First-principles data

crystal	space group	system	experimental value	method	result
monoclinic Lu6Ge4O17	#13	-	-	r2SCAN	density ρ 7.31 g/cm3; energy above the lowest-energy combination of other phases 14 meV/atom; cohesive energy 6.34 eV atom⁻¹
cubic AcS	#225	-	-	r2SCAN	density ρ 7.59 g/cm3; energy above the lowest-energy combination of other phases -96 meV/atom; cohesive energy 5.54 eV atom⁻¹; DOS at EF 0.53 per eV per atom
Mg2Zr2Nb3B12	R-3m	-	-	r2SCAN	net spin moment 0.00 μ_B/atom
+0.5% strained surface of HS–Si–O–Si(O)–NH2 dimers	-	-	-	VASP (PBE, half hole)	shift in 2p binding energy of the Si atom on the left 1.55 eV; ΔEB(Si 2p) of the right atom 1.73 eV
tetragonal CsCo2P2	#139	(0 0 1) facet, alternative termination, non-spin-polarized	-	PBE	surface energy per unit area 0.60 J/m^2
orthorhombic Sr2Pd2Tl	#71	(0 1 1) facet	-	r2SCAN	vacuum work function 2.64 eV
orthorhombic barium imide (BaNH)	#62	(0 1 1) facet	-	r²SCAN+rVV10	surface energy per unit area 0.63 J/m^2
HgSbO3	P-1	-	-	r2SCAN	computed min. direct gap 2.15 eV
Cu3NbTe2S2	Cmm2	interstitial H	-	r²SCAN, against HSE06's band edges	defect donor level below the conduction band edge 0.90 eV; acceptor level position above Ev 1.03 eV; distance of the deepest charge transition level from the closer band edge 0.80 eV; formation energy of H_i⁺ at the VBM relative to H2 gas 1.20 eV
cubic Ba3BiN	#221	(1 1 0) facet, alt. termination	-	r²SCAN+rVV10	surface energy per unit area 1.01 J/m^2
threefold-coordinated F adjacent to two Sc atoms in 3 nm HfO2 on 1 nm SiO2 with a +0.2 V dipole	-	-	-	VASP (PBEsol, Makov-Payne)	EB 0.825 eV; log10 of the threshold voltage shift in mV -0.653; log10 of the gate leakage current density in A/cm² -3.04; log10 of the RTN magnitude in µV 2.18
cubic Th3In	#223	-	-	PBE	net spin moment 0.00 μ_B/atom
Ra3AcRhO6	R-3c	-	-	r2SCAN	mean atomic volume 18.3 Å³/atom
monoclinic gallium oxide	-	(1 0 0) facet	electron affinity = 4 eV (single crystal, (100) face, photoemission spectroscopy)	r²SCAN+rVV10	ionisation potential from a semi-local functional 7.31 eV; semilocal electron affinity χ = E_vac − EC 4.27 eV
tetragonal ZnS2O6F2	#82	-	-	r2SCAN	net spin moment 0.00 μ_B/atom
tetragonal Y2H3S	#129	-	-	r²SCAN+rVV10	density ρ 4.39 g/cm3; energy above the lowest-energy combination of other phases 43 meV/atom; cohesive energy 4.41 eV atom⁻¹; DOS at EF 0.18 per eV per atom